Li3Cr4O8 (lithium chromium oxide) in R-3m was studied in r²SCAN+U, where its volume equals 9.3 Å³/atom. the Sr-Ca-Rh compound SrCa8Rh2 in C2/m was studied in r2SCAN meta-GGA, where its volume equals 36.7 Å³/atom. Co3 O13 P3 Sr1 in P21/m was studied in r²SCAN+U, where its volume equals 11.9 Å³/atom. Within r2SCAN meta-GGA, Sr2Pd4GaGe3 (strontium palladium gallium germanide) in P-4m2 is found to have a volume of 19.8 Å³/atom. Pa2RhC2 in I4/mmm was studied in r2SCAN meta-GGA, where its volume equals 15.8 Å³/atom. As1 La4 Se3 in Pm-3m was studied in r²SCAN+rVV10, where its volume equals 28.4 Å³/atom. Within r2SCAN meta-GGA, La2Pd2Pt5Sb (lanthanum palladium platinum antimonide) in P4/mbm is found to have a volume of 19.2 Å³/atom. Hf6Ga2B (hafnium gallium boride) in P-62m was studied in r2SCAN meta-GGA, where its volume equals 18.5 Å³/atom. Within r2SCAN meta-GGA, ordered Sr3In0.5Al0.5 in I4/mmm is found to have a volume of 44.0 Å³/atom. AcAg2 in P6/mmm was studied in r2SCAN meta-GGA, where its volume equals 27.1 Å³/atom. KIrV2O8 (potassium iridium vanadium oxide) in C2/m was studied in r2SCAN meta-GGA, where its volume equals 15.7 Å³/atom. Within r2SCAN meta-GGA, the Y-Hf-Fe compound Y2HfFe9 in R-3m is found to have a volume of 15.1 Å³/atom. Within r2SCAN meta-GGA, the Zr-Pd-Au compound ZrPd5Au2 in Pbam is found to have a volume of 16.1 Å³/atom. the Sr-Pd-Cu compound SrPdCu in Imma was studied in r2SCAN meta-GGA, where its volume equals 19.4 Å³/atom. Co3 O14 P4 in P21/c was studied in r²SCAN+U, where its volume equals 11.6 Å³/atom. SrNiPdSb2 (strontium nickel palladium antimonide) in P4/nmm was studied in r2SCAN meta-GGA, where its volume equals 22.2 Å³/atom. Within r²SCAN+U, Sr3NiInO6 in P21/c is found to have a volume of 13.6 Å³/atom. Experimentally, K3 Sb1 Te3 (P213) has a volume of 40.09 Å³/atom (diffraction). Within r²SCAN+rVV10, K3 Sb1 Te3 in P213 is found to have a volume of 39.1 Å³/atom. FeP4O12 in C2/c was studied in r²SCAN+U, where its volume equals 13.2 Å³/atom. the Mg-Rh-Ir compound Mg2Rh9Ir in P4/mmm was studied in r2SCAN meta-GGA, where its volume equals 14.1 Å³/atom. the Ca-Fe-Sn compound Ca2FeSn2 in C2/m was studied in r2SCAN meta-GGA, where its volume equals 25.9 Å³/atom. Within r2SCAN meta-GGA, the Ca-Y-Mg compound Ca2YMg2 in Cmmm is found to have a volume of 32.8 Å³/atom. Within r2SCAN meta-GGA, Ni3CrSe4 (nickel chromium selenide) in P-43m is found to have a volume of 19.6 Å³/atom. ordered W0.5Mo0.5Te2 in P-6m2 was studied in r²SCAN+rVV10, where its volume equals 25.7 Å³/atom.